Crystal, Symmetry, System, Functional, Remark, Result, measured
CCl3F3Si, "C2/m, monoclinic", -, r²SCAN+D3(BJ), -, cell volume per atom 21 Å³ per atom, volume 21.24 Å³/atom (diffraction)
purple plague (gold dialuminide), "Fm-3m, cubic", +1% uniaxial strain parallel to [110], r²SCAN, -, cell volume per atom 18 Å³ per atom, unstrained AuAl2 (Fm-3m): volume 18.00 Å³/atom (diffraction)
Au2Mo2O7, "P-1, triclinic", -, GGA-PBEsol, -, B0 32 GPa, -
CoNiSi4, "Pmmn, orthorhombic", (100) plane strained biaxially by +3%, GGA-PBEsol, doubtful, energy relative to the unstrained structure 20.90 meV atom⁻¹, -